Calculated properties

## Si in Ge(001) at +1.8% strain under Bi at Δμ = −0.08 eV
DFT-r2SCAN results
surface free energy γs: 0.386 J/m²
chemical potential Δμ at clearing: -0.758 eV
averaged surface stress: -0.205 N/m
distance from a phase boundary: 0.68 eV
segregation energy ΔE_seg: 0.0765 eV

## Co2GaSn2 (space group P-3m1), no spin
DFT-r2SCAN results
bulk modulus B0: 133 GPa

## CsLaRh4As4 (space group P4mm)
r2SCAN+rVV10 results
density: 7.62 g cm⁻³
atomization energy per atom: 4.78 eV/atom
N(EF): 0.383 per eV per atom

## Li11Ta3O12F2 (space group C2/m)
DFT-HSE06 results
calculated band gap Eg: 4.43 eV

## Zr4Al3C6 (space group P-6m2)
DFT-r2SCAN results
formation energy from the elements: -0.63 eV/atom

## AlSb:Zn (N_Zn = 10^17.55 cm⁻³, T_growth = 550 °C, anion share = 0)
VASP (PBEsol with hybrid band edges) results
base-10 logarithm of the hole concentration per cm³: 17.48
acceptor level above the valence band maximum: 0.0335 eV
log10(compensating charge concentration [cm^-3]): 13.45
chemical-potential supersaturation: -0.421 eV

## SrCu2Si2 (space group I4/mmm)
DFT-r2SCAN results
density: 5.22 g cm⁻³
formation energy ΔEcp relative to the most competing phases: 14 meV/atom
atomization energy per atom: 4.16 eV/atom
N(EF): 0.31 per eV per atom

## alpha-GeSe (space group Pnma)
r2SCAN+D4 results
formation energy from the elements: -0.22 eV/atom
observed: formation enthalpy -50.3 kJ/mol (298.15 K, fluorine combustion calorimetry)

## palmierite-type Sr3V2O8
DFT-r2SCAN results
net magnetization: 0.00 Bohr magnetons per atom

## Hf4Ni5Sn4 (space group P-43m), O at an interstitial site (O(i))
DFT-r2SCAN results
single-atom oxygen binding energy in the host: 2.21 eV
volume change on inserting one O atom: 10.9 Å3
total magnetic moment of the cell with one extra O atom relative to the pristine cell: -0.18 μB

## MnBr2 (space group P-3m1)
r2SCAN+rVV10 results
maximum local moment m_max: 4.49 μB
magnetic polarization J: 0.00 T
energy of the lowest non-ferromagnetic order relative to the ferromagnetic state: -4 meV per magnetic atom
observed: ordered moment 5 μB (CdI2 type, for Mn)

## BiSCl (space group P-3m1)
DD-RSH-CAM with spin-orbit coupling results
calculated band gap Eg: 1.65 eV
observed: BiSCl (Pnma): band gap 1.89 eV (experimental value quoted from Springer Materials)

## Si: the Si(001) surface with 1 N, 2 O and 2 H added, structure 219e4c
Our DFT code (PBEsol) results
energy difference ΔE with respect to the starting configuration: -3.94 eV

## ScPd2Hg (space group Fm-3m), (1 1 0) slab
r2SCAN+rVV10 results
specific surface energy: 1.41 J/m²

## La2Ru (space group Pnnm), (1 0 1) slab
DFT-PBE results
specific surface energy: 0.71 J/m²

## HfO2: monoclinic HfO2 with 1 C, 1 N and 1 H added, and 1 O removed, structure 5b4c51
Our DFT code (PBEsol) results
energy difference ΔE with respect to the starting configuration: 0.44 eV

## CdCl2 (space group R-3m)
r2SCAN+rVV10 results
density: 4.11 g cm⁻³
formation energy ΔEcp relative to the most competing phases: -135 meV/atom
atomization energy per atom: 2.75 eV/atom
observed: density 4.047 g/cm³ (hexagonal, 298 K), cohesive energy 2.53 eV per atom

## CsCl-type RuSi (space group Pm-3m)
DFT-r2SCAN results
formation energy from the elements: -0.65 eV/atom
observed: RuSi (phase not stated): formation enthalpy -67 kJ/mol, or -0.347 eV/atom (298 K)

## Sc2Pt (space group P-62m), H at an interstitial site (H(i))
DFT-r2SCAN results
single-atom hydrogen binding energy in the host: 0.43 eV
volume change on inserting one H atom: 1.3 Å3
total magnetic moment of the cell with one extra H atom relative to the pristine cell: 0.00 μB

## SrTi6Rh4 (space group P4/nmm)
DFT-r2SCAN results
density: 6.60 g cm⁻³
formation energy ΔEcp relative to the most competing phases: 53 meV/atom
atomization energy per atom: 5.30 eV/atom
N(EF): 0.81 per eV per atom

## Ac2SbTe (space group R-3m), (10-14) surface
DFT-r2SCAN results
H adsorption energy with the functional used in this calculation: 0.22 eV
CO adsorption energy with the functional used in this calculation: -0.61 eV
relative adsorption energy ΔE_ads(H) − ΔE_ads(CO) with the try's XC functional: 0.83 eV

## rock-salt LaO
DFT-r2SCAN results
formation energy from the elements: -3.06 eV/atom

## AcAlF6 (space group R-3), (10-10) slab
r2SCAN+rVV10 results
specific surface energy: 0.82 J/m²

## AlN: AlN with 1 C, 1 Sc and 3 H added, and 1 Al removed, structure ecbf4f
Our DFT code (PBEsol) results
energy difference ΔE with respect to the starting configuration: -3.92 eV